When Mn2SbPb (space group P-6m2, no. 187) is calculated with PBE, the magnetic moment is 1.61 μB per atom.
When Pb2SnTiO6 (space group Pmm2, no. 25) (+6.75% shear, axes [100] and [001]) is calculated with PBE, the mean nearest-neighbor separation is 2.028 angstrom, the minimum first-shell coordination distance d_min of Ti is 1.740 angstrom and the maximum first-shell Ti–neighbour separation r_max is 1.740 angstrom.
When magnesium hydride (space group Imma, no. 74) (C2/m starting geometry) is calculated with WC (remark: doubtful: it includes the strain energy of another functional's geometry), the energy relative to the rutile phase is 129.6 meV/atom.
When Al2Nb (space group P6/mmm, no. 191) is calculated with RPBE, the near-Fermi-level density of states (DOS, window half-width ≈ 0.2 eV) is 0.632 states/eV per atom and the average band velocity magnitude at EF is 4.095 10⁵ m/s.
When Cd4HgS5 (space group R3m) is calculated with PBEsol, the volumetric mass density is 5.394 g/cm³, the mean nearest-neighbor separation is 2.529 angstrom, the unit-cell parameter a is 4.134 angstrom, the length of lattice vector c is 50.57 angstrom and the mean bond length between the S site and its 4 nearest neighbours is 2.531 angstrom. In experiments on Cd4HgS5 (phase not stated), the density is 5.492 g/cm³ (orthorhombic, X-ray density from lattice parameters).
We ran PBE on PtNi3Ge2Si2 (space group Pm, no. 6) (biaxially strained by +1.5% in the (001) plane, cell otherwise fixed) and found that its mean nearest-neighbor separation is 2.368 angstrom, its minimum first-shell coordination distance d_min of Pt is 2.383 angstrom and its maximum first-shell Pt–neighbour separation r_max is 2.968 angstrom.
When HfWO5 (space group C2/m) (Cm order with 71% unlike pairs) is calculated with PBE, the volume per atom is 14.1 Å^3/atom.
We ran LAK on nickel antimonide (space group F-43m, no. 216) and found that its near-Fermi-level density of states (DOS, window half-width ≈ 0.2 eV) is 0.815 states/eV per atom and its average band velocity magnitude at EF is 7.036 10⁵ m/s.
We ran PBE on InGa2Al3N6 (space group Cm) (at 8 GPa) (remark: doubtful) and found that its orientationally averaged effective hole mass (harmonic average) is 0.749 mₑ.
We ran PET-OMAD-S (machine-learned potential) on Ta2NbMoC4 (space group Cm) (+0.8% biaxial strain in the (001) plane) and found that its volume per atom is 10.9 Å^3/atom.
We ran vdW-DF-C09 on CuZn2O3 (space group Cm, no. 8) and found that its maximum spin magnetic moment on a single atom is 0.002 Bohr magnetons.
When calcite-type sodium nitrate (under biaxial strain of +2.4% in the (0001) plane) is calculated with PBEsol, the volume per atom is 12.7 Å^3/atom. In experiments on unstrained NaNO3 (R-3c), the volume is 12.48 Å³/atom (293 K, diffraction).
We ran PET-OMAD-S (machine-learned potential) on β-cristobalite silicon dioxide (space group I-42d, no. 122) (under biaxial strain of +1% in the (001) plane) and found that its volume per atom is 15.5 Å^3/atom. Experiment gives unstrained SiO2 (P3221) a volume of 13.03 Å³/atom (diffraction).
We ran PBE+D3(BJ) on MoSSe (space group P-6m2, no. 187) (under biaxial strain of +2.4% in the (0001) plane) (remark: doubtful: the gap is so narrow that the bands may be inverted) and found that its orientationally averaged effective hole mass (harmonic average) is 0.674 mₑ.
When GeCO4 (space group C2, no. 5) is calculated with PBE (remark: doubtful), the orientationally averaged effective hole mass (harmonic average) is 5.958 mₑ.
When hcp palladium (space group P63/mmc, no. 194) (under biaxial strain of +2% in the (10-10) plane) is calculated with GFN1-xTB (tight binding) (remark: without LO-TO splitting), the highest optical phonon frequency at Γ is 167 1/cm.
When Ba2TiSnO6 (space group Amm2, no. 38) (+1% strain applied along the [001] axis) is calculated with SevenNet-l3i5+D3(BJ) (machine-learned potential), the E_strained − E_unstrained is 0.798 meV/atom and the uniaxial stress (tension positive) is 1.822 GPa.
We ran PBE+D3(BJ) on black arsenic and found that its near-Fermi-level density of states (DOS, window half-width ≈ 0.2 eV) is 0.083 states/eV per atom, its isotropically averaged Drude plasma energy is 1.844 eV and its (ρλ)_avg over directions is 95.39 10⁻¹⁶ Ω m².
When Sc2AlGaO6 (space group Cm, no. 8) is calculated with MACE-MPA-0 (machine-learned potential), the compression modulus is 146 GPa.
When a sheet of PTeAsSe2 (+6% uniaxial strain in its plane, at right angles to a shortest lattice vector, other dimensions held) is calculated with PBE, the theoretical VBM–CBM gap is 0.00 eV.
When a sheet of V2MoO8 (-0.5% uniaxial strain along a shortest lattice vector) is calculated with PBE, the average electron effective mass is 0.96 mₑ.
We ran HSE06 on a sheet of WMoS2Se2 (remark: doubtful) and found that its valence band maximum below the vacuum level is 5.76 eV.
When a sheet of gallium(II) telluride (uniaxial strain εyy = +4%, y in-plane and ⊥ shortest lattice vector) is calculated with PBEsol, the orientationally averaged effective hole mass (harmonic average) is 0.344 mₑ, the E_strained − E_unstrained is 6.811 meV/atom and the 2D uniaxial stress σ (positive in tension) is 1.462 N/m.
We ran PBEsol on Na2Cu4S3 (space group C2/m, no. 12) (under biaxial strain of +1.2% in the (010) plane) and found that its E_strained − E_unstrained is 1.323 meV/atom and its half-trace of the in-plane stress tensor (compression negative) is 1.124 GPa.